Task: estimate the r2SCAN ΔSCF on r2SCAN+rVV10 geometries result for a V atom (bonded to 4 O) of gaseous triisopropoxooxovanadium (VO(OiPr)3) (free molecule) (remark: its lab check passed, but lacked some of these elements; less sure for a transition metal in a compound).
Answer: ΔBE(V 2p3/2) vs. V bonded to O and 3 Cl in VOCl3(g) -2.10 eV, initial-state part of the V 2p3/2 shift (relative to V bonded to O and 3 Cl in gaseous VOCl3) -1.89 eV and final-state (screening) part of the V 2p3/2 shift (relative to V bonded to O and 3 Cl in gaseous VOCl3) -0.21 eV

Task: estimate the ωB97M-V//ωB97X-D3(BJ) result for Pt(PF3)⁻(g) → Pt⁻(g) + PF3(g) (remark: not checked against measurements; includes a large, rough spin-orbit shift).
Answer: reaction energy for dissociation at 0 K 2.07 eV

Task: estimate the r2SCAN ΔSCF on r2SCAN+rVV10 geometries result for a surface O atom (bonded to 4 Zn; 1.7 Å below the surface's top heavy atom; one of 6 alike) of hydroxylated (0001) slab of wurtzite ZnO (bridging OH: 5.6 nm⁻²) (remark: the slab has an unscreened polarization field; the slab's own field lowers the top's lines by roughly 0.2 eV against the substrate's).
Answer: O 1s CLS relative to the substrate component 0.01 eV and O 1s core-level shift excluding final-state screening, relative to the same line of the substrate 0.08 eV

Task: estimate the r2SCAN ΔSCF on r2SCAN+rVV10 geometries result for an F atom (bonded to C, and to Hf of the surface) of intact adsorbed CF4 on hydroxylated m-HfO2(-111) with terminal and bridging OH coverages of 2.3 and 2.3 nm⁻² (adsorbate coverage of 0.76 per nm²) (remark: not checked against measurements).
Answer: F 1s binding energy minus that of F bonded to C in gaseous CF4 -0.96 eV, initial-state term of ΔE_B(F 1s) relative to F attached to C in CF4 gas 0.72 eV and F 1s core-level shift minus its initial-state part, relative to F bonded to C in gas-phase CF4 -1.68 eV

Task: estimate the RPBE result for WSi2 [I4/mmm] (C11b structure).
Answer: lattice constant a 3.241 angstrom and c 7.890 angstrom
Measurements on it find a = 3.2, c = 7.81 Å (C11b).

Task: estimate the r2SCAN on r2SCAN+rVV10 geometries result for the reaction Si-CH3 + HF → Si-F + CH4 of one molecule with one Si-CH3 bond in OSG (SiCOH) with one methyl group per Si atom (modeled as Si22C22O33H66) (representative scissile bond of 1.84 Å, attacked Si center bearing 3 O and 1 C, departing C bearing 3 H and 1 Si, angled 110°, 111° and 113° from that bond) (remark: barely checked against measurements; the glass is a bond-switching model; probably about 0.2 eV too low, to judge by coupled cluster on molecules).
Answer: saddle-point energy (isolated molecule + pristine glass taken as zero) 1.55 eV and activation energy E_a from the lowest-energy pre-reaction state at the bond 1.97 eV

Task: estimate the r2SCAN-D4//ωB97X-D3(BJ) result for the gas-phase dissociative electron attachment e⁻ + Al(SiH3)Cl2 → Al(SiH3)Cl + Cl⁻ (remark: not checked against measurements).
Answer: reaction threshold energy from thermochemistry at 0 K 1.35 eV

Q: What does ωB97X-D3(BJ) give for gaseous C6F12O (name: perfluoro(2-methyl-3-pentanone))?
A: The zero-point vibrational energy is 2.100 eV.

Q: What does RPBE ΔSCF on r2SCAN+rVV10 geometries give for a surface Mo atom (bonded to H, O and 10 Mo, and to S of the adsorbate; 1.1 Å below the adsorbate-free surface's top heavy atom) beside reacted H2S (split into SH (on Mo) and H (on Mo)) on Mo(110) with half a monolayer of O adsorbed at three-fold hollows in a (2×1) pattern (adsorbate coverage of 0.89 per nm²) (remark: other products may be lower)?
A: The Mo 3d5/2 core-level binding energy relative to E_F (calibrated against one experimental peak) is 228.13 eV and the Mo 3d5/2 CLS relative to the substrate component is 0.23 eV.

Q: What does r2SCAN with HSE06 band edges + a polaron self-interaction correction give for B on Li's site in ferroelectric LiNbO3 [R3c] (remark: such peaks were too low in GaN)?
A: The emission peak energy for radiative hole capture in charge state +1 is 3.38 eV.

Q: What does DD-r2SCAN give for indium-site osmium in bixbyite In2O3 (ground-state configuration in each charge state) (remark: not checked against measurements)?
A: The E(2+/1+) - E_VBM is 2.55 eV, the dε(+2/+1)/dP, referenced to the VBM is -10 meV/GPa and the pressure coefficient of E_C − ε(+2/+1) is 46 meV/GPa.

Task: estimate the r2SCAN+rVV10 result for the reaction Si3H8 → Si2H5* + SiH3* on Si(100)-p(2×2) (bare surface, buckled dimers) (surface cell area 1.18 nm²) (remark: not checked against measurements).
Answer: reaction energy with the products still adsorbed, referenced to the separated reactants -2.56 eV

Task: estimate the optB88-vdW//PBE0-D3(BJ) result for the gas-phase reaction Cu(dmap)2 → Cu(CH3N(CH3)CH2CHO)(dmap) + CH3 (dmap: 1-dimethylamino-2-propoxide) (remark: not checked against measurements; a species has a lower, rearranged form).
Answer: enthalpy change for the reaction at 298 K 256.8 kJ/mol

Q: What does r2SCAN+rVV10 give for a single Rh adatom on Cu(100)?
A: The energy change on exchange with a surface atom is -0.686 eV.

Q: What does HSE06 on r2SCAN+rVV10 geometries give for a 3-layer stack of H-MoTe2 in AbA CaC AbA stacking (sites lettered from the bottom, anions in capitals, in an applied vertical field D/ε0, positive upward, atoms held fixed) (remark: not checked against measurements)?
A: The calculated bandgap (applied E-field = -2 V/nm) is 1.144 eV, the calculated bandgap (applied E-field = 0 V/nm) is 1.423 eV and the calculated bandgap (applied E-field = 2 V/nm) is 1.144 eV.

Q: What does HSE06-D3(BJ)//r2SCAN+rVV10 give for the reaction O-H* + GeCl4 → O-GeCl3* + HCl (first ligand exchange) on low-cristobalite SiO2(101) carrying 4.9 single (Q³) SiOH groups per 100 Å² (cell area 1.63 nm²) (remark: r2SCAN+rVV10 missed its lab check on barriers; a higher saddle may lie on the way)?
A: The reaction barrier with respect to the adsorbed initial state is 0.82 eV, the TS energy relative to isolated reactants is 0.31 eV, the transition-state energy relative to the adsorbed products is 0.83 eV and the largest energy rise from any state to any later state along the reaction coordinate, including product desorption is 0.82 eV.

Q: What does PBE0-D3(BJ)//ωB97X-D3(BJ) give for gaseous TiOF⁻ (triplet, anion of: fluorooxotitanium) (remark: the singlet is spin-contaminated, so the true gap may differ much; a ground state's spin is unsure)?
A: The ΔE(triplet → singlet) excluding zero-point energy is 0.10 eV.

Task: estimate the r2SCAN+rVV10//rev-vdW-DF2 result for the sublimation Be(BH4)2(s) → Be(BH4)2(g) (chain structure, space group I41cd, 8 formula units per primitive cell) (remark: the same calculation in rev-vdW-DF2 missed its lab check on differences between like compounds).
Answer: vibrationless sublimation energy Δ_subE at 0 K 81.1 kJ/mol and solid-to-gas enthalpy change at 298 K 74.8 kJ/mol

Task: estimate the PBEsol result for L12 Rh3Nb.
Answer: lattice constant a 3.846 angstrom
When it is measured, a = 3.865 Å (diffraction).

Task: estimate the r2SCAN + transition-state theory result for oxygen vacancy in amorphous In–Zn–O (In:Zn = 2:1) (sample #8, 168 atoms) (remark: a learned potential made the glass; not checked against measurements; corrected for the glass's own relaxation).
Answer: activation energy of the defect's diffusivity at charge +2, 100 to 400 °C 1.78 eV and log10 of the frequency factor D_0 for diffusion in cm²/s, charge +2, 100–400 °C 1.2

Task: estimate the r2SCAN result for silicon-site cobalt in TaSi2 [P6_222].
Answer: partial charge on cobalt from Bader analysis -0.24 e, Co magnetic moment 1.47 μ_B, V_rel 0.7 Å^3, shortest Co-Si interatomic distance 2.47 angstrom and shortest Co-Ta interatomic distance 2.64 angstrom

Task: estimate the r2SCAN+rVV10 result for silicon at an interstitial site in zinc-blende InP.
Answer: QTAIM charge of the Si atom with the defect in the +2 charge state 0.81 e

Task: estimate the LC-ωPBE-D3(BJ)/SMD//B3LYP-D4 result for Si-Si bond scission (Si cluster model: SiH(SiH3)2-SiH3, etchant: HF + H3O⁺, solvent: water) (reactants plus 3 explicit H2O, preformed etchant complex conc. 1 M, associative mechanism) (remark: this method missed its lab check).
Answer: relative Gibbs energy of the pre-reactive complex (25 °C, separated reactants as zero) 30.1 kJ/mol, free energy of TS1 with respect to the isolated reactants at 25 °C (Si–F formation with 4 H transfers) 143.5 kJ/mol, ΔG(INT) vs. separated reactants (adduct, 25 °C) 148.5 kJ/mol, free-energy change at 25 °C on going from the separated reactants to the second transition state (in which Si–Si breaks and H is transferred) 162.4 kJ/mol and Gibbs energy ΔG of the post-reactive complex relative to the reactants at infinite separation (25 °C) -16.7 kJ/mol

Q: What does r2SCAN-D4//ωB97X-D3(BJ) give for H atom elimination from CH2I upon gas-phase electron capture to leave the CHI⁻ anion (remark: not checked against measurements)?
A: The reaction threshold energy from thermochemistry at 0 K is 2.69 eV.